With DFT-PBEsol, we obtain for Ti4V3MoN4 (Pmm2) (-1.5% biaxial strain in the (010) plane) a volume of 11 Å³/atom.

With DFT-PBE, we obtain for metallic rhodium (Rh) a volume of 14 Å³/atom. As measured, it has a volume of 13.75 Å³/atom (diffraction).

With PET-OMat-S (machine-learned potential), we obtain for MnAs2O6 (P-31m, #162) a volume of 11 Å³/atom.

With PET-MAD-S 1.6 (machine-learned potential), we obtain for cubic strontium titanium oxide (Pm-3m, #221) (-2% uniaxial strain along [110]) a volume of 12 Å³/atom. Measurements on unstrained SrTiO3 (Pm-3m) find a volume of 11.85 Å³/atom (diffraction).